Simulation summary

Compound, Space group, System, experiment, Method, Remark, Result
BiMg2KTe, "Pnma, orthorhombic", -, -, HSE06+D3, -, calculated band gap 1.50 eV
(111) Zn3Pt surface, "Pm-3m, cubic", slab: large, -, RPBE, relaxed again to a volume 8% larger than its try's, adsorption energy of O by RPBE 0.40 eV; adsorption energy of CO by RPBE -0.70 eV; adsorption energy of O less that of CO by RPBE 1.10 eV
BeAl2SiN4, Pc, -, -, HSE06 hybrid DFT, -, calculated least direct gap 6.55 eV; density 3.28 g/cm³; energy above competing phases 19 meV/atom
Os3Mg2Si, "P63/mmc, hexagonal", -, -, r2SCAN meta-GGA, -, volume 15.5 Å³/atom
AlIrRuTi, "F-43m, cubic", -, -, r2SCAN meta-GGA, -, net moment 0.00 μB/atom
TaSbO5, "P21/c, monoclinic", oxygen vacancy defect, -, the study of a defect in HSE06 (with r2SCAN's lattice and size correction), -, "distance of the anion vacancy's deepest level from a band edge, by HSE06 2.21 eV"
InGaTe2, R3m, -, -, HSE06 hybrid DFT, -, calculated least direct gap 0.94 eV; calculated band gap with spin-orbit coupling 0.76 eV
AcTlTe2, "R-3m, rhombohedral", -, -, r2SCAN+rVV10, -, energy of formation -1.33 eV/atom
Ca3CrN3, P63/m, "(10-12) surface, no spin", -, r2SCAN meta-GGA, -, work function 2.52 eV
Y2CuO4, Cmce, (111) surface, -, r2SCAN+U+rVV10, -, surface energy 1.49 J/m2
Pt3Ta, "P21/m, monoclinic", -, -, r2SCAN meta-GGA, -, density 20.40 g/cm³; energy above competing phases -78 meV/atom; cohesive energy 7.02 eV/atom; states at Fermi level 0.32 per eV per atom
Ta5CN4, Amm2, (051) surface, -, r2SCAN meta-GGA, -, surface energy 3.10 J/m2
nickel metavanadate, "C2/m, monoclinic", -, NiV2O6 (P-1): volume = 10.88 Å³/atom (diffraction), r2SCAN+U, -, volume 12.8 Å³/atom
(101) Ta2Ti surface, "P42/mnm, tetragonal", -, -, r2SCAN meta-GGA, -, surface energy 2.37 J/m2
SnGaTi2C, "R3m, rhombohedral", -, -, r2SCAN meta-GGA, -, net moment 0.00 μB/atom
PtNiW, "P21/m, monoclinic", neutral nickel vacancy defect, -, r2SCAN meta-GGA, -, change of the net moment by a vacancy 0.00 μB
ScCs3Te3, "P-1, triclinic", -, -, r2SCAN+rVV10, -, energy of formation -1.40 eV/atom
Mo6LiNa3Se8, "P-1, triclinic", -, -, r2SCAN meta-GGA, -, calculated band gap 1.27 eV
Sc3Sb3N2, "P-3m1, trigonal", -, -, r2SCAN meta-GGA, -, volume 18.6 Å³/atom
TlGaO2(OH)2, Pnma, -, -, HSE06+D3, -, volume 9.5 Å³/atom
Bi2SrO6, "P-31m, trigonal", -, -, HSE06+D3, -, net moment 0.00 μB/atom
AcZrO2N, Pnma, -, -, r2SCAN meta-GGA, -, net moment 0.00 μB/atom
Cs4NbAsS3, P1, (01-1) surface, -, r2SCAN+rVV10, -, semilocal ionisation energy 2.90 eV; semilocal electron affinity 0.90 eV
ZnCuLiSiS4, "P-421m, tetragonal", -, -, HSE06 hybrid DFT, -, net moment 0.00 μB/atom
Co4LiP12, "Im-3, cubic", -, -, r2SCAN meta-GGA, -, net moment 0.00 μB/atom
Ag3AuRu2S6O24, "P-1, triclinic", -, -, r2SCAN meta-GGA, -, energy of formation -1.09 eV/atom
TiZrSr2N4, "P4/nmm, tetragonal", -, -, HSE06 hybrid DFT, -, calculated least direct gap 2.11 eV; calculated band gap with spin-orbit coupling 2.08 eV
Be2GaAlSbAsTe2, P21, -, -, r2SCAN+rVV10, -, bulk modulus 62 GPa
InScSe2, "P63/mmc, hexagonal", -, -, r2SCAN meta-GGA, -, volume 25.4 Å³/atom
ABBF, "R3, rhombohedral", -, -, r2SCAN+rVV10, -, volume 8.2 Å³/atom
GaPt2Ge, "Pmn21, orthorhombic", -, -, r2SCAN meta-GGA, -, density 13.71 g/cm³; energy above competing phases -20 meV/atom; cohesive energy 5.14 eV/atom; states at Fermi level 0.21 per eV per atom
NaMg2GaTe4, Pc, (010) surface, -, r2SCAN+rVV10, -, ionization energy 5.37 eV